Formula, Space group, System, Theory, Remark, Result, experiment
tetragonal ordered Zn₀.₅Cd₀.₅SnO₂, P4mm, -, GGA-PBEsol, -, hole mass (harmonic mean over directions) 0.499 m_e, -
zinc-blende BAs, -, -, WC, -, volume 13.7 Å³ per atom, volume 13.63 Å³/atom (diffraction)
hexagonal MoN, P6₃/mmc, "+1.6% biaxial strain in the (10-10) plane, other dimensions held", LDA, -, density of states within about 0.2 eV of the Fermi level 0.426 states/eV per atom, -
Zn2Sn2P3As, C2, -, PBEsol+U, -, electron effective mass 0.06 electron masses, -
trigonal Mn₂ZnTe₃, P3̄m1, -0.5% uniaxial strain along [0001], r²SCAN, -, density of states within about 0.2 eV of the Fermi level 0.440 states/eV per atom; spin polarisation near the Fermi level 12.03 %; largest spin moment on one atom 4.181 μB, -
orthorhombic GeSi₂O₆, C222, +3% biaxial strain in the (010) plane, GGA-PBE, -, "energy relative to the unstrained cell 12.77 meV/atom; mean in-plane stress, positive in tension 4.637 GPa", -
monoclinic TiFe₂, C2/m, -, PET-OMat-S (machine-learned potential), not the ground state, volume 12.9 Å³ per atom, TiFe2 (P63/mmc): volume 13.00 Å³/atom (diffraction)
tetragonal La₂Ni₂In, P4/mbm, -, r²SCAN, -, density of states within about 0.2 eV of the Fermi level 0.658 states/eV per atom, -